First-principles data

| Formula | Symmetry | Case | Theory | Remark | Result | measured |
|---|---|---|---|---|---|---|
| Ir2TiYZr | I-4m2 | - | DFT-PBEsol | - | lowest ω_opt(Γ) (< 0 if imaginary) 79.70 cm-1 | - |
| O4PbSr2 | I4/mmm | - | DD-RSH-CAM | - | computed minimum direct energy gap 4.297 eV | O4PbSr2 (Pbam): optical gap 1.75 eV (roughly, at room temperature, by diffuse reflectance, on a powder) |
| MnNb5Rh4 | P4/mmm | - | DFT-r2SCAN | - | electronic density of states near the Fermi level (within about 0.2 eV) 0.746 states/eV per atom | - |
| Fe3Ge5Se2Te6 | Cm | - | DFT-PBEsol | - | V/N 22 A^3/atom | - |
| Co2LaP | Cmmm | NSP calculation | DFT-r2SCAN | - | computed band gap E_g 0.0 eV | - |
| SeTi | Pnma | - | DFT (LDA) | - | electronic density of states near the Fermi level (within about 0.2 eV) 0.538 states/eV per atom | - |
| BeSe2TeZn2 | P3m1 | (10-10) biaxial strain, ε = +1.5% | DFT-r2SCAN | - | V/N 23 A^3/atom | - |
| CdO4U | Cmmm | +2.4% [001] uniaxial strain | BEEF-vdW | - | V/N 15 A^3/atom | unstrained CdO4U (Cmmm): volume 14.09 Å³/atom (diffraction) |
| Ti2Nb2C3 | R-3m | - | DFT-r2SCAN | - | a 3.108 Å; unit-cell edge length c 29.87 Å; density 6.330 g/cm³; average nearest-neighbor distance 2.148 Å | - |
| MgSSe4Zn4 | R3m | - | DFT-r2SCAN | - | enthalpy of formation -1.0 eV/atom | - |
| In3Ga3PAs5 | R3 | +0.5% uniaxial strain along [0001] | DFT-r2SCAN | - | a 7.135 Å; unit-cell edge length c 20.58 Å; density 5.267 g/cm³; average nearest-neighbor distance 2.496 Å; d_min(P–first shell) 2.440 Å; d_max from P to its first coordination shell 2.588 Å | - |
| BiFeO6SrZr | R3 | - | DFT-PBEsol | not the ground state | V/N 13 A^3/atom | - |
| C6H4F8N2O6 | P-1 | -1.5% [100] uniaxial strain | r2SCAN+D3(BJ) | - | V/N 10 A^3/atom | unstrained C6H4F8N2O6 (P-1): volume 11.69 Å³/atom (293 K, diffraction) |
| 8H-CSi | P63mc | - | DFT-PBEsol | - | electron band mass 0.37 m0 | CSi (phase not stated): electron mass 0.6 m_e |
| AgInGa5 | P4/mmm | - | DFT-r2SCAN | - | enthalpy of formation 0.1 eV/atom | - |
| Li10Zn4O9 | P42/nmc | - | DFT-PBEsol | - | electron band mass 0.50 m0 | - |
| Pt2SnU | P63/mmc | (0001) biaxial strain, ε = +1.6% | PET-OMat-S (machine-learned potential) | doubtful: it relaxed to a cell whose proportions differ from the given one's by over 8% | elastic strain energy 3.862 meV per atom; average in-plane stress (tensile positive) 1.610 GPa | - |
| Sn2WMoS8 | P3m1 | -1.5% uniaxial strain along [1-100] | rev-vdW-DF2 | doubtful: the cells may differ in a second way, such as a distortion that only some of them made, so their differences needn't come from the stated change | V/N 20 A^3/atom | - |
| Pb3Zn2SeTe4 | R3m | - | DFT-HSE06 | doubtful: it includes the strain energy of another functional's geometry | enthalpy of formation -0.4 eV/atom | - |
| Al2B3In3P8 | P222 | (010) biaxial strain, ε = +2% | PET-OMAD-S+D3(BJ) (machine-learned potential) | - | elastic strain energy 6.167 meV per atom; average in-plane stress (tensile positive) 2.687 GPa | - |
| F6LiRbZr | P312 | - | DFT-PBEsol | - | C33 34.22 GPa; C44 12.61 GPa; Poisson's ratio (Hill) 0.307; polycrystalline longitudinal elastic wave velocity v_l 3.574 km s⁻¹; transverse elastic wave velocity in the polycrystal 1.885 km s⁻¹; Debye temperature from elastic constants 243.6 K | - |
| Ti2FeNi9 | P4/mmm | - | DFT-HSE06 | - | V/N 11 A^3/atom | - |
| double perovskite Ba2CdO6W | - | - | SevenNet-l3i5 (machine-learned potential) | - | V/N 15 A^3/atom | - |
| B12Nb | Fm-3m | - | DFT-r2SCAN | - | enthalpy of formation 0.0 eV/atom | - |